First-principles data

When cubic SnK2Br6 is calculated with rev-vdW-DF2, the atomic volume is 32.5 Å³/atom.
When Ba2AuI5 in C2/m is calculated with HSE06, the atomic volume is 51.5 Å³/atom.
When AlNaH4 in Cmc21 (no spin) is calculated with r2SCAN, the atomic volume is 10.2 Å³/atom. Experiment gives AlNaH4 (I41/a) a volume of 11.92 Å³/atom (diffraction).
When HfRuSb in P-62m is calculated with r2SCAN, the atomic volume is 18.6 Å³/atom.